Calculated properties

DFT-PBEsol run on Zr2Mo3Al in R-3m, keeping the Zr2V3Al lattice finished: DOS within ~0.2 eV of E_F = 0.712 states/eV per atom, intraband plasma frequency ω_p (isotropic average) = 5.327 eV, in-plane Drude plasma frequency = 5.962 eV, bulk resistivity × MFP, directional mean = 9.691 10⁻¹⁶ Ω m², ρλ figure of merit for basal-plane transport = 7.873 10⁻¹⁶ Ω m²
PET-OMat-S (machine-learned potential) run on KAg3ZrSe4 in P-43m, +1.6% uniaxial strain along [110] (remark: without LO-TO splitting) finished: highest-frequency Γ mode without LO–TO splitting = 273 cm-1
DFT-PBEsol run on AgInSeS in I2_12_12_1 finished: maximum zone-centre vibrational frequency of the computational cell = 299.6 cm-1, ΔH_mix relative to AgInSe2 (I-42d) and AgInS2 (I-42d) = 2.895 meV/atom
DFT-PBEsol run on silicon mononitride (SiN) in Pnnm (remark: without LO-TO splitting) finished: highest-frequency Γ mode without LO–TO splitting = 984 cm-1
r2SCAN+D3(BJ) run on NaBaLaCl6 in P3, on the lattice of NaBaLaBr6 finished: computed band gap = 4.04 eV
RPA@r2SCAN run on HfZrMoNi in P4mm finished: E_form = -0.21 eV/atom
DFT-r2SCAN run on tantalum tetratelluride (TaTe4) in P4/mcc, under uniaxial strain of +0.8% in the [001] direction finished: atomic volume = 30.5 Å^3/atom [lab value: unstrained TaTe4 (P4cc): volume = 28.89 Å³/atom (diffraction)]
r2SCAN+D3(BJ) run on NaRhF6 in R-3, (0001)-plane biaxial strain: -2.4% finished: atomic volume = 13.2 Å^3/atom
DFT-HSE06 run on Ga5AlP4As2 in P3m1, -1% uniaxial strain along [11-20] finished: lattice constant a = 3.911 Å, lattice parameter c = 19.52 Å, D_calc = 4.198 g/cc, average distance from each atom to its closest neighbor = 2.345 Å, distance from aluminum to the closest atom in its first coordination shell = 2.397 Å, longest Al bond length in the first coordination shell = 2.526 Å
AM05 run on Fe3GaAl2 in P4/mmm, -3.6% biaxial strain in the (001) plane finished: DOS within ~0.2 eV of E_F = 1.109 states/eV per atom, spin polarization near the Fermi level = -70.88 %, largest single-site spin moment (m_max) = 0.781 μ_B, E(ε) − E(0) = 21.84 meV/atom, mean in-plane stress σ_∥ (positive = tensile) = -10.56 GPa
DFT-PBEsol run on FeNi2CuN in P4/mmm finished: computed band gap = 0.00 eV
DFT-r2SCAN run on Ag2Al in P2_1/m finished: atomic volume = 16.6 Å^3/atom